Computed values

Calculations on TaWGe (P4/nmm) with PET-OMAD-S (machine-learned potential) yield a lowest Γ-point phonon frequency excluding acoustic modes (imaginary reported as negative) of 65.01 cm-1.
With PBEsol, we obtain for FrLiHgS2 (I-4m2) (+0.75% shear strain between [110] and [001]) (remark: doubtful) an average high-frequency dielectric constant of 5.967 and a directionally averaged long-wavelength refractive index of 2.443.
With HSE06, we obtain for Mg2YPt2 (I4/mmm) a bulk modulus of 96 GPa.
Calculations on TiMoSe2Te2 (P-6m2) with EV93 yield a calculated band gap Eg of 0.00 eV.
With PET-OMAD-S (machine-learned potential), we obtain for ordered In0.2Al0.8Sb (I-4m2) (-0.8% biaxial strain in the (001) plane) a strain energy Es of 0.892 meV/atom and a half-trace of the in-plane stress tensor (compression negative) of -0.589 GPa.
Calculations on Sr2Si3GeO10 (P-1) with r2SCAN yield a calculated minimum direct energy gap of 4.894 eV.
Calculations on AuCOBr (Pmmn) with r2SCAN+D3(BJ)+SOC yield a calculated band gap Eg of 2.86 eV.
Calculations on Mg3TaN3 (Cmcm) (-1% biaxial strain in the (100) plane) with TM (remark: doubtful: the gap is so narrow that the bands may be crossed or inverted) yield a calculated minimum direct energy gap of 0.048 eV.
Calculations on Hf4Nb4ZnIn (Cmmm) with HSE06 yield a formation enthalpy of -0.11 eV atom⁻¹.
Calculations on NiPtAl2 (P4/mmm) with optB88-vdW yield a lowest Γ-point phonon frequency excluding acoustic modes (imaginary reported as negative) of 77.64 cm-1.
With PET-OMAD-S (machine-learned potential), we obtain for ZrHgSe2 (R-3m) (remark: without LO-TO splitting) a top zone-centre optical mode of 259 cm-1.
Calculations on MoN (P63/mmc) with r2SCAN yield a mean atomic volume of 10.0 Å^3/atom. Experimentally, MoN (P63mc) has a volume of 10.01 Å³/atom (diffraction).
With SG4, we obtain for LaCu2Sn3 (P6/mmm) (remark: without LO-TO splitting) a top zone-centre optical mode of 203 cm-1.
Calculations on Ti2Mo2S5Te3 (P3m1) with HSE06+D3(BJ) yield a bulk modulus of 54 GPa.
Calculations on MoO3 (P63) (+2.4% biaxial strain in the (10-10) plane, other dimensions held) with PBEsol yield a lowest Γ-point phonon frequency excluding acoustic modes (imaginary reported as negative) of 144.2 cm-1, an average high-frequency dielectric constant of 6.088 and a directionally averaged long-wavelength refractive index of 2.467. In the lab, unstrained MoO3 (Pnma) shows an electronic permittivity of 5.31 and a refractive index of 2.3.
Calculations on In4GaPAs4 (Imm2) (-2.4% uniaxial strain along [010], other dimensions held) with BEEF-vdW (remark: without LO-TO splitting) yield a top zone-centre optical mode of 306 cm-1.
Calculations on HfNiP (P-6m2) (-1.2% biaxial strain in the (0001) plane) with PET-OMAD-S (machine-learned potential) yield a lowest Γ-point phonon frequency excluding acoustic modes (imaginary reported as negative) of 118.9 cm-1.
With r2SCAN, we obtain for Lu2NS (R3m) a crystal density of 10.06 g cm⁻³, a mean NN distance of 2.453 Å, a lattice constant a of 3.484 Å, a length of lattice vector c of 18.66 Å and a ⟨dNN⟩ (Lu site, 3-fold coordination) of 2.381 Å.
With r2SCAN, we obtain for Hg4ZnSe2Te3 (Imm2) a longest center-to-vertex distance in the Te coordination polyhedron of 2.824 Å.
Calculations on CO2 (Pna21) with r2SCAN yield a crystal density of 3.221 g cm⁻³, a mean NN distance of 1.384 Å, a lattice constant a of 4.076 Å, a unit-cell edge length b of 5.532 Å, a length of lattice vector c of 4.025 Å and a ⟨dNN⟩ (C site, 4-fold coordination) of 1.394 Å. As measured, CO2 (solid, Pa-3) has a density of 1.56 g/cm³ (solid).
With r2SCAN, we obtain for Sn2Ge3C (P3m1) (+2.4% biaxial strain in the (10-10) plane) a lowest Γ-point phonon frequency excluding acoustic modes (imaginary reported as negative) of 48.96 cm-1.
Calculations on Th3Te3H3IBr2 (Cm) with r2SCAN+D3(BJ) yield a lowest Γ-point phonon frequency excluding acoustic modes (imaginary reported as negative) of 57.40 cm-1.
Calculations on Nd2Ni2Ga (Immm) with r2SCAN yield a formation enthalpy of -0.47 eV atom⁻¹.
Calculations on In3Al3P5Bi (Cm) with r2SCAN yield an electron effective mass m* of 0.17 m_e.
With PBEsol, we obtain for Ti2Al (P-62m) a formation enthalpy of -0.25 eV atom⁻¹.
With SevenNet-l3i5 (machine-learned potential), we obtain for Ga2BAlN3As (Pm) a lowest Γ-point phonon frequency excluding acoustic modes (imaginary reported as negative) of 116.8 cm-1.
Calculations on YWN3 (R3c) with MVS yield a calculated band gap Eg of 2.09 eV.
With PET-OMAD-S (machine-learned potential), we obtain for Cu2HgGeSe2Te2 (Fmm2) a Hill shear modulus of 18.62 GPa, a Young's modulus (Voigt–Reuss–Hill average) of 50.29 GPa, a ν_VRH of 0.351, a longitudinal sound velocity vl (polycrystalline) of 3.488 km s⁻¹, a polycrystalline transverse sound velocity of 1.673 km s⁻¹ and a θD from the mean sound velocity of 190.6 K.
Calculations on CdAlInO4 (Imma) with PBEsol yield a formation enthalpy of -1.97 eV atom⁻¹.
Calculations on Fe2Pd (Cmmm) with EAM (force field) yield a mean atomic volume of 12.9 Å^3/atom.
With TASK, we obtain for CaIn2Se4 (Fd-3m) a calculated minimum direct energy gap of 2.314 eV.
With LDA, we obtain for Rb2LaBiTe3S (Pm) (remark: doubtful) an electron effective mass m* of 0.22 m_e.